- tetragonal BaMnAsF (P4/nmm): HSE06 computed band-gap energy 1.85 eV
- ThGeO4 (I41/a): HSE06 computed band-gap energy 6.12 eV
- PbZnIn2O6 (R3): an optimally tuned hybrid with spin-orbit coupling computed band-gap energy 2.06 eV
- Al2Se3 (Cc): HSE06 computed band-gap energy 2.92 eV [measured: band gap 3.1 eV]
- Zr3SnO8 (P2): G0W0 with spin-orbit coupling computed band-gap energy 5.68 eV
- monoclinic Pb₃TiO₅ (P2₁): r2SCANh computed band-gap energy 3.62 eV
- monoclinic SnV₄O₁₂ (P2/c): HSE06 computed band-gap energy 4.05 eV
- triclinic Cd₇Si₈BiAs₄P₁₂ (P1): r2SCANh computed band-gap energy 0.00 eV
- orthorhombic Rb₂TiP₂ (Ibam): HSE06 computed band-gap energy 1.07 eV
- monoclinic NaGeSbO₅ (C2/c): HSE06 computed band-gap energy 4.16 eV
- rhombohedral Nb₅W₃ (R3̄m): r²SCAN computed band-gap energy 0.00 eV
- tetragonal Bi₁₅InV₁₆O₆₄ (I4̄m2): r²SCAN computed band-gap energy 2.85 eV
- orthorhombic Ca₃VN₃ (Cmcm): r2SCANh computed band-gap energy 1.80 eV
- orthorhombic Sr₂Fe₂O₅ (Fmmm): r2SCAN+U computed band-gap energy 2.10 eV [measured: Sr2Fe2O5 (Ima2): band gap 2.0 eV (film, optical transmission edge)]
- tetragonal Ag₂BeSiSe₄ (I4̄): DD-r2SCANH with spin-orbit coupling computed band-gap energy 2.74 eV
- Ca12Fe8Zr7Si5O48 (P-1): r2SCAN+U computed band-gap energy 3.06 eV
- monoclinic Ti₉GeO₂₀ (C2/m): r²SCAN computed band-gap energy 2.20 eV
- trigonal ZnGa₃ON₃ (P3m1): HSE06 computed band-gap energy 2.73 eV
- Li2BrCl (R-3m): HSE06 computed band-gap energy 6.32 eV
- trigonal Al₇₂PO₇₂N₂₃ (P3m1): r²SCAN computed band-gap energy 3.66 eV
- triclinic LuIn₂₄Al₇N₃₂ (P1): r2SCANh computed band-gap energy 1.43 eV
- tetragonal BeCdSi₂As₄ (I4̄2m): HSE06 computed band-gap energy 0.85 eV
- hexagonal ScMoSi (P6̄2m): r²SCAN computed band-gap energy 0.00 eV
- monoclinic ordered BeSiAs₀.₅P₁.₅ (C2): HSEsol computed band-gap energy 1.54 eV
- tetragonal ZnBeTe₂ (P4̄m2): DD-RSH-CAM with spin-orbit coupling computed band-gap energy 2.59 eV
- monoclinic Pb₂Ti₃O₈ (C2/m): G0W0 with spin-orbit coupling computed band-gap energy 3.25 eV
- monoclinic BiScSe₃ (P2₁/m): r2SCANh computed band-gap energy 1.68 eV
- ZnGe2O5 (Cmcm): HSE06 computed band-gap energy 3.47 eV
- monoclinic CdMn₁₅O₄F₂₄ (Cm): r2SCAN+U computed band-gap energy 2.78 eV
- triclinic RhMo₇Se₁₆ (P1): r2SCAN+rVV10 computed band-gap energy 0.24 eV
- hexagonal CsTlO₂ (P6₃/mmc): HSE06 computed band-gap energy 2.15 eV
- InGe2SbTe5 (P3m1): HSE06 with spin-orbit coupling computed band-gap energy 0.27 eV